First-principles data

compound	symmetry	system	observed	theory	remark	result
Ir4Mn	C2/m	at 8 GPa	-	BEEF-vdW	-	density of states within about 0.4 eV of the Fermi energy 0.931 states/eV per atom; highest spin moment of any atom 2.265 Bohr magnetons
Mn₂AlB₂ MAB phase	-	-2% uniaxial strain along [001]	unstrained Mn2AlB2 (Cmmm): volume 9.35 Å³/atom (diffraction)	PBEsol	-	mean atomic volume 8.7 Å3/atom
C₄H₂₀B₄I₂N₂O₆	P-1	at 3 GPa	-	LDA	doubtful	reciprocal of the direction-averaged inverse hole effective mass 5.017 m0
C₁₈H₁₀Cl₂O₂S₂	P-1	-3.6% uniaxial strain along [100]	C18H10Cl2O2S2 (P-1): a = 3.861, b = 8.825, c = 11.232 Å (single crystal, 130 K, single-crystal X-ray diffraction, on the paper's own axes)	r²SCAN+D3(BJ)	-	lattice parameter along the a axis 3.687 Å; unit-cell parameter b 8.809 Å; cell parameter along the c axis 11.33 Å; ρ 1.785 g/cm³; mean NN distance 1.266 Å; minimum first-shell coordination distance d_min of H 1.080 Å
CdS	R3m	at 3 GPa	CdS (greenockite, P63mc) at ambient pressure: density 4.8261 g/cm³ (X-ray)	HSE06	-	lattice parameter along the a axis 4.104 Å; cell parameter along the c axis 30.06 Å; ρ 4.925 g/cm³; mean NN distance 2.510 Å; minimum first-shell coordination distance d_min of S 2.509 Å; distance from sulfur to the furthest atom in its first coordination sphere 2.514 Å
ZnGa₃	P4/mmm	+1.5% uniaxial strain along [110], other dimensions held	-	AM05	-	density of states within about 0.2 eV of the Fermi energy 0.403 states/eV per atom; Fermi velocity averaged over the Fermi surface 11.72 10⁵ m/s
ZrRuFeSn	F-43m	-	-	SevenNet-0 (machine-learned potential)	-	isotropic shear modulus μ (Hill approximation) 16.34 GPa; E_VRH 47.35 GPa; single-crystal elastic constant C11 159.3 GPa; single-crystal elastic constant C12 151.3 GPa; single-crystal elastic constant C44 37.47 GPa; Poisson's ratio from the Hill-averaged bulk and shear moduli 0.449
CaBr₂	Pnma	-	CaBr2 (Pnnm): volume 32.74 Å³/atom (diffraction)	vdW-DF3-opt1	-	mean atomic volume 31.6 Å3/atom
In₂AsP	P1	-	-	PBE0@PBE	-	calculated band gap E_g 1.37 eV
MnN₂S₂	P-3m1	-	-	HSE06	-	net magnetic moment μ 0.60 μB/atom
RbCo₃O₆	C2/m	+2% biaxial strain in the (010) plane	-	PBEsol	-	net magnetic moment μ 0.20 μB/atom
PbH₃BrClF	Pnma	at 1 GPa	-	rVV10	-	mean atomic volume 18.4 Å3/atom
Be₂Hf	P6/mmm	+2.25% uniaxial strain along [11-20]	-	PBEsol	-	calculated band gap E_g 0.00 eV
Cs₂YScTe₄	P-3m1	-	-	rSCAN	-	reciprocal of the direction-averaged inverse hole effective mass 0.418 m0
Fe2CdSi	P4/mmm	-	-	PBEsol	without LO-TO splitting	highest phonon wavenumber at q = 0 (without LO–TO splitting) 353 cm-1
wurtzite ZnS	-	-	ZnS (F-43m): highest zone-centre phonon 276.9 cm⁻¹ (inelastic neutron scattering at room temperature)	CHGNet 0.3.0 (machine-learned potential)	without LO-TO splitting	highest phonon wavenumber at q = 0 (without LO–TO splitting) 250 cm-1
TiCrNb₁₆	C2/m	-	-	r²SCAN	-	mean atomic volume 17.6 Å3/atom
PbCd₂S₃	C2/c	-	-	r²SCAN50	-	calculated lowest direct bandgap 4.012 eV
Cs₂MnBr₄	I4/mmm	-	-	MACE-MPA-0 (machine-learned potential)	not the ground state	E_form -1.55 eV/atom
Hg₃STe₂	Imm2	-	-	LAK	-	E_form -0.03 eV/atom
Rh₃Al	Pmmn	-	-	r²SCAN	-	density of states within about 0.2 eV of the Fermi energy 0.804 states/eV per atom
Nb₃CoNi₂Si₃	P3m1	on the lattice of V3CoNi2Si3	-	r²SCAN	-	calculated band gap E_g 0.00 eV
Mg₃N₂	P6₃/mmc	-	-	r²SCAN	-	single-crystal elastic constant C33 226.7 GPa; single-crystal elastic constant C44 92.13 GPa; Poisson's ratio from the Hill-averaged bulk and shear moduli 0.224; polycrystalline longitudinal sound velocity 9.194 km/s; polycrystalline transverse sound velocity 5.485 km/s; Debye temperature from elastic constants 779.6 K
Pb₄SSe₂Te	C2/m	-1.5% biaxial strain in the (001) plane	-	r²SCAN	-	calculated lowest direct bandgap 0.702 eV